{"compound": "cinnabar HgTe", "space_group": "P3121", "measured": "HgTe (zincblende, F-43m): bulk modulus 42.3 GPa", "method": "DFT (PBEsol)", "bulk modulus K [GPa]": 32}
{"compound": "Mo3Mn3IrAu", "space_group": "Pm", "method": "PET-OMat-S (machine-learned potential)", "bulk modulus K [GPa]": 243}
{"compound": "In4YN5", "space_group": "C2/m", "method": "DFT (PBEsol)", "bulk modulus K [GPa]": 173}
{"compound": "Sn2PbBaO6", "space_group": "P4/mmm", "method": "MACE-MPA-0 (machine-learned potential)", "bulk modulus K [GPa]": 137}
{"compound": "WGa3Al3O12", "space_group": "R3", "method": "PET-OMAD-S (machine-learned potential)", "bulk modulus K [GPa]": 213}
{"compound": "Ga3PAsSb", "space_group": "Imm2", "method": "PET-OMAD-S+D3(BJ) (machine-learned potential)", "bulk modulus K [GPa]": 68}
{"compound": "gold", "space_group": "Fm-3m", "measured": "bulk modulus 169 GPa (polycrystal, hard-drawn)", "method": "r2SCAN meta-GGA", "bulk modulus K [GPa]": 156}
{"compound": "Hf3Si3N8", "space_group": "R3", "method": "PET-MAD-S 1.6 (machine-learned potential)", "bulk modulus K [GPa]": 154}
{"compound": "ZnHgSe2", "space_group": "P63mc", "method": "Stillinger-Weber (force field)", "bulk modulus K [GPa]": 59}
{"compound": "AuAgSc2", "space_group": "Fm-3m", "method": "DFT (PBEsol)", "bulk modulus K [GPa]": 105}
{"compound": "Ga2PSb", "space_group": "P-4m2", "method": "DFT (PBEsol)", "bulk modulus K [GPa]": 65}
{"compound": "Pd5AuSn2", "space_group": "Amm2", "method": "PET-OMat-S (machine-learned potential)", "bulk modulus K [GPa]": 138}
{"compound": "In3Al2P5", "space_group": "R3m", "method": "MACE-MPA-0 (machine-learned potential)", "bulk modulus K [GPa]": 80}
{"compound": "calcite-type manganese carbonate", "measured": "bulk modulus 107 GPa (calcite structure, powder, 300 K, high-pressure energy-dispersive XRD)", "method": "CHGNet 0.3.0 (machine-learned potential)", "bulk modulus K [GPa]": 67}
{"compound": "CuMn5Se6", "space_group": "R-3", "method": "MACE-MPA-0 (machine-learned potential)", "remark": "not the ground state", "bulk modulus K [GPa]": 56}
{"compound": "HgCd2STe2", "space_group": "P3m1", "method": "Stillinger-Weber (force field)", "bulk modulus K [GPa]": 47}
{"compound": "sodium antimonide", "space_group": "P63/mmc", "system": "with the lattice vectors of Na3As", "method": "PET-OMAD-S (machine-learned potential)", "bulk modulus K [GPa]": 35}
{"compound": "MoO3", "space_group": "Pm-3m", "system": "on the lattice of OsO3", "method": "PET-MAD-S 1.6 (machine-learned potential)", "bulk modulus K [GPa]": 256}
{"compound": "InCu2ScO4", "space_group": "P2/m", "method": "MACE-MPA-0 (machine-learned potential)", "bulk modulus K [GPa]": 120}
{"compound": "AlGaAsSb", "space_group": "P3m1", "method": "DFT (PBE)", "bulk modulus K [GPa]": 52}
{"compound": "LiGaO2", "space_group": "Pna21", "method": "SevenNet-0+D3(BJ) (machine-learned potential)", "bulk modulus K [GPa]": 89}
{"compound": "CuCo", "space_group": "Imma", "method": "MEAM (force field)", "bulk modulus K [GPa]": 180}
{"compound": "NiAuB", "space_group": "Pmn21", "method": "SevenNet-l3i5 (machine-learned potential)", "remark": "doubtful: it relaxed to a cell whose proportions differ from the given one's by over 8%", "bulk modulus K [GPa]": 179}
{"compound": "Ga3P2As", "space_group": "I-4m2", "method": "MACE-MPA-0+D3(BJ) (machine-learned potential)", "bulk modulus K [GPa]": 83}
{"compound": "Bi4Nb3Ta", "space_group": "Pmm2", "method": "PET-OMAD-S (machine-learned potential)", "bulk modulus K [GPa]": 114}
{"compound": "CaAl2Si2-type Cd2BaAs2", "method": "r2SCAN meta-GGA", "bulk modulus K [GPa]": 50}
{"compound": "Cu4AgPt", "space_group": "Pm", "method": "SevenNet-l3i5 (machine-learned potential)", "bulk modulus K [GPa]": 156}
{"compound": "rutile WO2", "space_group": "P42/mnm", "method": "PET-OMAD-S (machine-learned potential)", "bulk modulus K [GPa]": 285}
{"compound": "wurtzite AlP", "space_group": "P63mc", "measured": "AlP (F-43m): bulk modulus 95 GPa", "method": "vdW-DF-C09", "bulk modulus K [GPa]": 83}
{"compound": "Zn4SeS3", "space_group": "P-43m", "method": "DFT (PBEsol)", "bulk modulus K [GPa]": 77}
{"compound": "InGe", "space_group": "F-43m", "method": "SevenNet-0 (machine-learned potential)", "bulk modulus K [GPa]": 42}
{"compound": "Nb2TaP3", "space_group": "Imm2", "method": "PET-OMat-S (machine-learned potential)", "bulk modulus K [GPa]": 190}